tetragonal Cu1 In1 Te2 [I4̄2d, no. 122] by PBE+D3 => elastic tensor component C33 64.8 GPa, elastic tensor component C44 27.3 GPa, elastic tensor component C66 27.8 GPa
rutile GeO₂ [P4₂/mnm, no. 136] by rVV10 => elastic tensor component C33 469 GPa, elastic tensor component C44 124 GPa, elastic tensor component C66 222 GPa [measured: C33 599.4 GPa (single crystal, ultrasonics), C44 161.5 GPa (single crystal, ultrasonics), C66 258.4 GPa (single crystal, ultrasonics)]
rhombohedral Sb by r²SCAN0 => elastic tensor component C33 26.6 GPa, elastic tensor component C44 32.3 GPa, elastic tensor component C66 35.4 GPa [measured: C33 42.7 GPa (single crystal, 293 K, ultrasonic), C44 39.3 GPa (single crystal, 295 K), C66 34.2 GPa (single crystal, ultrasonic pulse echo)]
cubic AlAs by LAK => elastic tensor component C33 117 GPa, elastic tensor component C44 60.6 GPa, elastic tensor component C66 60.6 GPa [measured: C44 57.2 GPa (zinc blende, 300 K)]